Calculated properties

With r2SCAN, we obtain for Ag3Ca3In8 in Immm a mean atomic volume of 24.3 Å³/atom.
Calculations on BaO7Os2Rb2 in I4/mmm with r2SCAN yield a mean atomic volume of 14.6 Å³/atom.
Calculations on CuNa3O2 in Ibam with r2SCAN yield a mean atomic volume of 13.4 Å³/atom.
Calculations on LiBa2TcH6 in P-3m1 with r2SCAN yield a mean atomic volume of 13.3 Å³/atom.
With r2SCAN+rVV10, we obtain for Cs2Se2SnTe in C2/m a mean atomic volume of 42.6 Å³/atom.
With r2SCAN, we obtain for GaMg3Rh2Y3 in P-62m a mean atomic volume of 21.2 Å³/atom.
With r2SCAN, we obtain for Sr2RhPaO6 in Fm-3m a mean atomic volume of 14.3 Å³/atom.
With r2SCAN+rVV10, we obtain for Bi2LaRh in C2/c a mean atomic volume of 26.6 Å³/atom.
With r2SCAN+U, we obtain for Ca2MnO6Sb in P-1 a mean atomic volume of 11.7 Å³/atom.
With r2SCAN, we obtain for SeZr2 in P63/mmc a mean atomic volume of 21.9 Å³/atom. When SeZr2 (Pnnm) is measured, the volume is 19.98 Å³/atom (diffraction).
Calculations on CrPdPt3 in C2/m with r2SCAN yield a mean atomic volume of 14.8 Å³/atom.
Calculations on InSrZn in P-6m2 with r2SCAN yield a mean atomic volume of 27.4 Å³/atom.
Calculations on Ta7Nb5 in Immm with r2SCAN yield a mean atomic volume of 18.1 Å³/atom.
Calculations on CuF6KRh in Imma with r2SCAN yield a mean atomic volume of 15.2 Å³/atom.
With r2SCAN, we obtain for BHfN3Zr3 in Pm-3m a mean atomic volume of 12.5 Å³/atom.
Calculations on ErHg2 in P6/mmm with r2SCAN yield a mean atomic volume of 23.2 Å³/atom. As measured, it has a volume of 22.80 Å³/atom (diffraction).
Calculations on Na4OsH6 in R-3c with r2SCAN yield a mean atomic volume of 12.3 Å³/atom.
Calculations on As2PSb in P4mm with r2SCAN yield a mean atomic volume of 22.1 Å³/atom.
With r2SCAN, we obtain for La2NiCu3Ga4 in P-4m2 a mean atomic volume of 18.1 Å³/atom.
Calculations on AgCaSnY in F-43m with r2SCAN yield a mean atomic volume of 25.7 Å³/atom.
With r2SCAN, we obtain for Ag2Au2Mg3 in C2/m a mean atomic volume of 17.7 Å³/atom.
Calculations on CHfSSc in P-3m1 with r2SCAN yield a mean atomic volume of 15.1 Å³/atom.
With r2SCAN, we obtain for NbV2 in Fd-3m a mean atomic volume of 15.1 Å³/atom.
Calculations on Ca2MgP3Pd4 in P-4m2 with r2SCAN yield a mean atomic volume of 17.6 Å³/atom.
With r2SCAN, we obtain for BaCaPtO3 in C2/m a mean atomic volume of 15.4 Å³/atom.
Calculations on Ca3Cu6Si2 in Im-3m with r2SCAN yield a mean atomic volume of 16.6 Å³/atom.
With r2SCAN, we obtain for RbHg2F5 in Cmcm a mean atomic volume of 19.2 Å³/atom.
With r2SCAN, we obtain for CrNaO8Se2 in C2/m a mean atomic volume of 13.0 Å³/atom.
With r2SCAN+rVV10, we obtain for ordered In3.75Ga0.25Bi in P4/mmm a mean atomic volume of 26.9 Å³/atom.
Calculations on CuKO9P3 in P1 with r2SCAN+U yield a mean atomic volume of 14.8 Å³/atom.
With r2SCAN+U, we obtain for CuO6WZn2 in P1 a mean atomic volume of 10.9 Å³/atom.
With r2SCAN, we obtain for Ga3Ir4Ti in Pmma a mean atomic volume of 14.1 Å³/atom.